{"formula": "AlGaN2", "sg": "R-3m", "xc": "DFT-LDA", "calculated lowest direct bandgap [eV]": 2.891}
{"formula": "CdPb2HgS3Se", "sg": "Pm", "xc": "HSE", "calculated lowest direct bandgap [eV]": 2.279}
{"formula": "InGa5B2N8", "sg": "R3m", "xc": "HISS+SOC", "calculated lowest direct bandgap [eV]": 3.005, "orientationally averaged effective hole mass (harmonic average) [mₑ]": 0.750}
{"formula": "InGa4N5", "sg": "Imm2", "case": "fixed InAl4N5 cell", "xc": "HSE", "calculated lowest direct bandgap [eV]": 2.623, "lab value": "In0.20Ga0.80N (alloy, P63mc): band gap = 2.4 eV (film, 298 K, n-type, corrected for Fermi energy using interpolated electron mass, resonant Raman scattering)"}
{"formula": "Rb3CrO3F3", "sg": "R3", "case": "on the lattice of Rb3MoO3F3", "xc": "r²SCAN", "calculated lowest direct bandgap [eV]": 2.759}
{"formula": "ZnAl2O4 spinel", "sg": "Fd-3m", "case": "-1.5% [111] uniaxial strain", "xc": "optB86b-vdW", "calculated lowest direct bandgap [eV]": 3.987}
{"formula": "Tl2ZrBr5I", "sg": "I4mm", "xc": "evGW@r2SCAN", "calculated lowest direct bandgap [eV]": 5.093}
{"formula": "cubic Na3Sb", "sg": "Fm-3m", "case": "-0.5% uniaxial strain along [001]", "xc": "r²SCAN", "calculated lowest direct bandgap [eV]": 1.196, "lab value": "unstrained Na3Sb (α, P63/mmc): band gap = 1.1 eV"}
{"formula": "SrAlGaB2O7", "sg": "R3", "case": "+3% biaxial strain in the (0001) plane", "xc": "HSE", "calculated lowest direct bandgap [eV]": 5.966, "energy difference ΔE with respect to the unstrained lattice [meV per atom]": 14.95, "average in-plane stress (tensile positive) [GPa]": 5.552}
{"formula": "delafossite CuGaO2", "case": "under 10 GPa pressure", "xc": "HSE", "calculated lowest direct bandgap [eV]": 3.928, "lab value": "CuGaO2 (Pna21) at ambient pressure: band gap = 1.47 eV (powder, diffuse reflectance absorption edge)"}
{"formula": "Mg2SiO4", "sg": "P-3m1", "case": "+3.6% [11-20] uniaxial strain", "xc": "HSE", "calculated lowest direct bandgap [eV]": 6.546, "lab value": "unstrained Mg2SiO4 (forsterite, Pnma): band gap = 8.7 eV (300 K, normal-incidence specular reflectance)"}
{"formula": "CuH2N", "sg": "P-42_1m", "xc": "r2SCAN+rVV10", "remark": "doubtful: the gap is so narrow that the bands may be crossed or inverted", "calculated lowest direct bandgap [eV]": 0.187}
{"formula": "Ge3Si5", "sg": "P-43m", "xc": "HSE", "calculated lowest direct bandgap [eV]": 1.082}
{"formula": "Rb2Pt", "sg": "Fm-3m", "case": "fixed Cs2Pt cell", "xc": "HSE", "calculated lowest direct bandgap [eV]": 2.181}
{"formula": "W4SeTe7", "sg": "Cm", "case": "+1.6% uniaxial strain along [001]", "xc": "HSE", "calculated lowest direct bandgap [eV]": 1.175}
{"formula": "SrCoO6Br", "sg": "P312", "case": "+1% uniaxial strain along [0001]", "xc": "GGA-PBEsol", "calculated lowest direct bandgap [eV]": 0.893}
{"formula": "SbInSe2Te", "sg": "Cm", "case": "on the lattice of SbGaSe2Te", "xc": "HSE12", "calculated lowest direct bandgap [eV]": 0.868}
{"formula": "B2PAs", "sg": "I-42d", "xc": "HSE", "calculated lowest direct bandgap [eV]": 2.087}
{"formula": "Al4PSb3", "sg": "P3m1", "xc": "HSE", "calculated lowest direct bandgap [eV]": 0.794}
{"formula": "Li3P", "sg": "Pm-3n", "xc": "GGA-PBEsol", "calculated lowest direct bandgap [eV]": 1.042}
{"formula": "La2InSbTe6", "sg": "Cm", "xc": "B3LYP", "calculated lowest direct bandgap [eV]": 1.559}
{"formula": "Zn3STe2", "sg": "P63mc", "xc": "r²SCAN", "calculated lowest direct bandgap [eV]": 0.839}
{"formula": "WSTe", "sg": "P-3m1", "xc": "r2SCAN+D3(BJ)", "calculated lowest direct bandgap [eV]": 1.597}
{"formula": "InGa3Al2As6", "sg": "Pmm2", "case": "fixed InGa3Al2P6 cell", "xc": "HSE", "calculated lowest direct bandgap [eV]": 1.674}